Computed values

Calculations on GeNb6O16 in P-1 with r²SCAN yield a compression modulus of 114 GPa. With r²SCAN+rVV10, we obtain for Cs4PbSnGe2 in I-4 a rigidity modulus of 8 GPa and a Young's modulus of elasticity of 20 GPa. With HSE, we obtain for Dy2Se2S in Immm (remark: 4f levels left out) a calculated electronic band gap of 1.75 eV. With r²SCAN, we obtain for the (111) surface of IrPt8Zn2Al in P4/mmm a surface formation energy of 1.92 J/m2. Calculations on In2Mo3O12 (indium molybdate) in R-3c with r²SCAN+rVV10 yield a m*_DOS,e of 13.31 mₑ, a density of states effective mass of holes m_dh of 6.82 mₑ, a minimum CB to CB+1 separation ΔE_min around the CBM of 0.00 eV, an electron effective mass in the lightest direction of 7.61 mₑ, a heaviest principal electron mass of 8.00 mₑ and an abs(E_c↑ − E_c↓) of 0.00 eV. Experimentally, Cu2Y2O5 (Pna21) has a formation enthalpy of -2210 kJ/mol (powder, 298.15 K). With r²SCAN+U, we obtain for Cu2Y2O5 in Pnma an E_form of -2.51 eV per atom. With r²SCAN, we obtain for PdSbP in P213 a compression modulus of 119 GPa. Calculations on Cr4Ba2NaP4 in I4mm with r²SCAN+rVV10 yield a calculated density of 4.59 g/cm³, an energy above the convex hull of competing phases of 52 meV/atom, a cohesive energy E_c of 3.89 eV per atom and a DOS(E_F) of 0.52 per eV per atom.